PBE+D3(BJ) gives HfZrS4 in P-3m1 (on the lattice of HfTiS4) a minimum optical phonon frequency ω$_{min}$ at the Γ point (imaginary modes negative) of 38.22 cm-1.
PBE predicts that MnGa4 in Im-3m (+1.2% biaxial strain in the (001) plane) has a highest spin magnetic moment among all atomic sites of 1.316 μ_B, an E(ε) − E(0) of 2.600 meV/atom and an average in-plane stress (tensile positive) of 2.006 GPa. Experimentally, MnGa4 (Im-3m) has an ordered moment of 0.8 μB (for Mn, at 1.5 K, by neutron powder diffraction, on a polycrystal).
PET-MAD-S 1.6+D3(BJ) (machine-learned potential) gives GaAlP$_{2}$ in No. 160 (with the lattice vectors of GaAlAs$_{2}$) (remark: without LO-TO splitting) a highest-frequency Γ mode without LO–TO splitting of 384 cm-1.
PBE predicts that CdSnAl$_{4}$O$_{8}$ in No. 12 has a conduction-band effective mass of 0.79 mₑ.
r2SCAN predicts that Ti$_{2}$CuAl in No. 65 has a lattice parameter a of 5.399 Å, a b-axis lattice constant of 7.721 Å, a cell parameter along the c axis of 2.894 Å, a theoretical density of 5.128 g/cm^3, a mean nearest-neighbour distance of 2.700 Å and a smallest first-neighbour distance of copper of 2.700 Å.
PW91 predicts that Ni$_{2}$TeO$_{6}$ in No. 136 has a density of states N(E) averaged over approximately E$_{F}$ ± 0.4 eV of 0.407 states/eV per atom.
PBEsol gives Al2Ga2SiO8 in C2/m a calculated E$_{g}$^dir of 3.391 eV.
BLYP gives Cd$_{2}$CrGe$_{2}$ in No. 44 a density of states N(E) averaged over approximately E$_{F}$ ± 0.2 eV of 0.388 states/eV per atom, a spin polarization near the Fermi level of 13.61 % and a highest spin magnetic moment among all atomic sites of 3.989 μ_B.
PET-OMat-S (machine-learned potential) predicts that CdAg$_{2}$Sn in No. 216 (remark: without LO-TO splitting) has a highest-frequency Γ mode without LO–TO splitting of 103 cm-1.
LDA predicts that ZnGeN$_{2}$ in No. 160 has a minimum optical phonon frequency ω$_{min}$ at the Γ point (imaginary modes negative) of 122.7 cm-1.
LDA predicts that Zr$_{2}$In$_{3}$Al$_{3}$ in No. 115 has a density of states N(E) averaged over approximately E$_{F}$ ± 0.2 eV of 0.503 states/eV per atom.
SCAN gives MgGeN$_{2}$ in No. 156 (remark: doubtful: it includes the strain energy of another functional's geometry) a formation energy from the elements of -0.5 eV/atom.
PBE+D3(BJ) predicts that WSSe in No. 187 (at 4.5 gigapascals) has a minimum optical phonon frequency ω$_{min}$ at the Γ point (imaginary modes negative) of 26.88 cm-1, an average high-frequency dielectric constant of 13.48 and a mean long-wavelength refractive index of 3.672.
rev-vdW-DF2 gives Mo$_{6}$CaS$_{8}$ in No. 148 (uniaxial [0001] strain of +1.6%) (remark: doubtful) a density of states N(E) averaged over approximately E$_{F}$ ± 0.4 eV of 0.452 states/eV per atom.
PBEsol gives MgHfO3 in Pnma a cell volume per atom of 11 Å³/atom.
PBEsol gives NaLi2H3 in P-3m1 (+2% uniaxial strain along [11-20], other dimensions held) a static k value of 13.
PBE+D3(BJ) gives In$_{7}$P$_{5}$As$_{2}$ in No. 160 ((0001) in-plane biaxial strain of +1.5%) an E(ε) − E(0) of 4.601 meV/atom and an average in-plane stress (tensile positive) of 1.801 GPa.
LDA predicts that Sn$_{2}$WMoS$_{8}$ in No. 25 ((100) in-plane biaxial strain of -4.5%) (remark: doubtful: it includes the strain energy of another functional's geometry) has an E(ε) − E(0) of -12.82 meV/atom.
PBE gives MoNbN2 in P-6m2 a density of states N(E) averaged over approximately E$_{F}$ ± 0.2 eV of 0.470 states/eV per atom and an average band velocity magnitude at E$_{F}$ of 3.841 10⁵ m/s.
LDA gives Zr$_{3}$TiO$_{8}$ in No. 38 (remark: doubtful) a hole effective mass (harmonic mean over directions) of 1.657 mₑ.
PBEsol predicts that PdPtGeSi in No. 6 ((001) in-plane biaxial strain of +2%) has a maximum distance from Pt to its first-shell neighbors of 2.991 Å and a strain along the (001) plane normal of -2.076 %.
r2SCAN gives D019 Ti$_{3}$Al (remark: without LO-TO splitting) a highest-frequency Γ mode without LO–TO splitting of 323 cm-1.
PBEsol gives Ti$_{4}$InAlN$_{2}$ in No. 187 ((11$\bar{2}$0) in-plane biaxial strain of +2.4%) a density of states N(E) averaged over approximately E$_{F}$ ± 0.2 eV of 0.508 states/eV per atom, an E(ε) − E(0) of 15.61 meV/atom and an average in-plane stress (tensile positive) of 7.516 GPa.
HSE06 predicts that a sheet of Ge2MoCrS6 (remark: not the ground state; doubtful) has a net magnetic moment μ of 0.0 Bohr magnetons per atom.